First-principles data

* CuSrSeF (P4/nmm): r2SCAN+rVV10 with independent particles and HSE06's gap, at 589 nm refractive-index anisotropy Δn at 589 nm (when below the direct energy gap) 0.193, sub-direct-gap refractive index n(589 nm) 2.44
* SiBr₃ (R3̄): optB86b-vdW mass density 3.36 g/cm3
* SnS (Ama2): HSE calculated smallest direct band-gap energy Eg,dir 1.35 eV, calculated band gap in the presence of spin-orbit coupling 0.67 eV [expt.: SnS (alpha-SnS, orthorhombic Pnma): smallest direct gap 1.3 eV (single crystal, 300 K, spectroscopic ellipsometry), band gap 1.05 eV]
* PbBrCl₃ (P2₁/m): r2SCAN+rVV10 min. optical phonon freq. (Γ point) 32 cm-1, highest optical phonon frequency for q → 0 including the nonanalytic term 329 cm-1
* BiGaTh (Cmcm): r2SCAN+rVV10 atomic volume 27 A^3/atom
* reidite (ZrSiO₄) (I4₁/a), temperature: 300, grain: 20: Boltzmann equation in PET-MAD, on a structure that the potential relaxed and DFT didn't mean phonon thermal conductivity κph at 300 K from the Peierls-Boltzmann equation with a learned interatomic potential 15.88 W/(m K), largest eigenvalue of the κl tensor at 300 K (MLIP + BTE) 18.36 W/(m K), lowest principal lattice thermal conductivity (LTC) at 300 K from a phonon BTE calculation with a machine learning potential (MLP) 10.91 W/(m K), highest-to-lowest directional ratio of lattice thermal conductivity κl at 300 K obtained by solving the BTE with a machine learning potential (MLP) 1.68, κL,avg (300 K, isotopically pure, BTE, MLIP) 16.21 W/(m K), average fractional linewidth Γ/ω at T = 300 K from the phonon BTE with an ML potential 0.9 % [expt.: ZrSiO4 (zircon, I41/amd): thermal conductivity 6 W/(m K)]
* ordered Mg₀.₅Hg₀.₅O (R3̄m): HSE calculated smallest direct band-gap energy Eg,dir 3.68 eV
* HgI₄ (C222): r2SCAN+rVV10 formation energy -0.1 eV/atom